crystal	space group	system	functional	result	expt.
kappa-phase Hf$_{9}$W$_{4}$S	-	+2% (0001) biaxial strain, out-of-plane dimension fixed	PBEsol	DOS within ~0.4 eV of E$_{F}$ 0.831 states/eV per atom; mean in-plane stress σ$_{∥}$ (positive = tensile) 5.874 GPa	-
MnP-type NiSi	Pnma	-	r²SCAN+rVV10	DOS within ~0.4 eV of E$_{F}$ 0.271 states/eV per atom	-
MnTe$_{2}$ (manganese ditelluride)	Pa$\bar{3}$	-	rev-vdW-DF2	DOS within ~0.4 eV of E$_{F}$ 0.837 states/eV per atom; spin polarisation near the Fermi level -32.56 %; maximum atom-resolved spin moment 3.181 μ_B	ordered moment 4.28 μB (for Mn, 4 K, neutron diffraction)
W$_{2}$Cr$_{5}$N$_{7}$	P$\bar{6}$m2	-	LDA	DOS within ~0.4 eV of E$_{F}$ 0.760 states/eV per atom	-
Ca$_{3}$Au$_{8}$	Im$\bar{3}$m	at 6 GPa	r2SCAN	DOS within ~0.4 eV of E$_{F}$ 0.382 states/eV per atom	-
Nb$_{2}$Mo$_{2}$SSe$_{7}$	P3m1	-	PBE+D3(BJ)	DOS within ~0.4 eV of E$_{F}$ 0.386 states/eV per atom	-
VSn$_{3}$O$_{8}$	P2	-	PBEsol	DOS within ~0.4 eV of E$_{F}$ 0.239 states/eV per atom; spin polarisation near the Fermi level 98.11 %; maximum atom-resolved spin moment 0.943 μ_B	-
PtNi3Si4	P21	+1.5% uniaxial strain along [001]	PBE	DOS within ~0.4 eV of E$_{F}$ 0.294 states/eV per atom; tension-positive uniaxial stress 1.679 GPa	-
ZrHfMo$_{4}$N$_{6}$	P$\bar{3}$m1	-	r²SCAN+rVV10	DOS within ~0.4 eV of E$_{F}$ 0.327 states/eV per atom	-
W$_{3}$Mo$_{3}$Co$_{7}$	R3m	+3% [0001] uniaxial strain	PBE	DOS within ~0.4 eV of E$_{F}$ 1.178 states/eV per atom; spin polarisation near the Fermi level -4.54 %; maximum atom-resolved spin moment 0.854 μ_B	-
W$_{2}$O$_{5}$ (tungsten pentoxide)	Cmmm	-	rev-vdW-DF2	DOS within ~0.4 eV of E$_{F}$ 0.265 states/eV per atom	-
Mo$_{2}$VN$_{3}$	Cmc2$_{1}$	-	PBEsol	DOS within ~0.4 eV of E$_{F}$ 0.467 states/eV per atom	-